Calculated properties

Compound, Symmetry, Theory, Atomic volume [Å³/atom], observed
PtMn, P4/mmm, DFT (PBEsol), 13.9, volume 14.66 Å³/atom (diffraction)
Cd5ZrSc4, P4/mmm, MACE-MPA-0 (machine-learned potential), 22.2, -